Calculated properties

Compound, Symmetry, System, Theory, Remark, Volume [Å³ per atom], measured
trigonal Ag1 Au2 In1 Sn1, "P3m1, #156", under 4 GPa pressure, SevenNet-0 (machine-learned potential), -, 21.4, -
tetragonal C1 N1 Ti2, "P4/mmm, #123", -, PET-OMat-S (machine-learned potential), -, 9.9, -
monoclinic Bi1 Ga3 P1 Sb1, "Cm, #8", -, PBEsol, -, 26.3, -
hexagonal Ag4 Ge2 Zr3, "P-62m, #189", under biaxial strain of -1% in the (0001) plane, PBE, -, 18.8, -
SnGe3Te4, Pm, -, rev-vdW-DF2, -, 29.1, -
trigonal O2 Ti1, "P3121, #152", -, PBE, -, 19.1, O2 Ti1 (P42/mnm): volume 10.38 Å³/atom (diffraction)
orthorhombic O6 Pb2 Sn1 Ti1, "Amm2, #38", -, AM05, doubtful, 13.1, -
tetragonal Li2 O4 Pb1 Ti1, "I-4m2, #119", under 4 GPa pressure, PBE, -, 12.3, -
orthorhombic B2 Co1 Fe1, "Pmc21, #26", -, PBE, -, 7.9, -
rhombohedral Al1 Ta3, "R-3m, #166", -, MACE-MPA-0 (machine-learned potential), -, 17.4, -
ScAlO3, R3c, at 6 GPa, rigid-ion Morse (force field), -, 9.8, "ScAlO3 (Pnma) at ambient pressure: volume 9.30 Å³/atom (293 K, diffraction)"
orthorhombic Bi1 O6 Sc1 Sn2, "Imm2, #44", under biaxial strain of -4.5% in the (001) plane, PBE, -, 15.5, -
hexagonal Cu1 Sc1 Si1, "P-62m, #189", -, PBEsol, -, 15.1, -
calcite-type AlBO3, R-3c, -3% biaxial strain in the (0001) plane, PBEsol, -, 7.6, unstrained AlBO3 (R-3c): volume 7.91 Å³/atom (diffraction)
monoclinic Nb2 P3 Ta1, "Cm, #8", [010] axis strained uniaxially by -4.5%, MACE-MPA-0+D3(BJ) (machine-learned potential), -, 14.8, -
GeSi2O6, C222, -1% biaxial strain in the (100) plane, PET-OMat-S (machine-learned potential), -, 14.7, -
trigonal C1 Ti1 W1, "P3m1, #156", -, PBEsol, -, 12.3, -
trigonal Cd1 S3 Zn2, "P3m1, #156", -, PET-OMat-S (machine-learned potential), -, 22.1, -
orthorhombic As1 B1 In1 P1, "Pmm2, #25", -, PBEsol, -, 18.7, -
trigonal In1 Lu1 O3, "P3m1, #156", -, MACE-MPA-0 (machine-learned potential), -, 12.8, -
Nb4AsP3, C2, -, PBE, -, 16.4, -
orthorhombic Al1 As1 In4 P4, "Imm2, #44", -, PBE, -, 25.8, -
rhombohedral Fe1 Pt1, "R-3m, #166", -, PET-OMat-S (machine-learned potential), -, 14.1, Fe1 Pt1 (P4/mmm): volume 13.70 Å³/atom (diffraction)
tetragonal N1 Nb2 Si1, "P4/mmm, #123", -, PBE, -, 14.0, -
Pt6GaPb, P4/mmm, +1.5% biaxial strain in the (100) plane, PBE, -, 16.6, -
rocksalt LaP, "Fm-3m, #225", -, PET-MAD-S 1.6 (machine-learned potential), -, 27.4, volume 27.18 Å³/atom (diffraction)
trigonal Ca3 P2, "P-3m1, #164", [11-20] axis strained uniaxially by -2%, PBEsol, -, 25.5, -
VNbO4, Pmma, -1.5% uniaxial strain along [010], PBE, -, 17.8, -
rhombohedral C2 Sn1 Ti1, "R-3m, #166", under biaxial strain of -2.4% in the (0001) plane, PBEsol, -, 11.2, -
Zr5Bi3As, P63/mcm, -, PBE, -, 22.7, -
cubic CsPbCl3, Pm-3m, -, PBE, -, 37.5, volume 35.22 Å³/atom (diffraction)
tetragonal As1 B2 O8 P1, "I-4, #82", -, MACE-MPA-0 (machine-learned potential), -, 11.7, -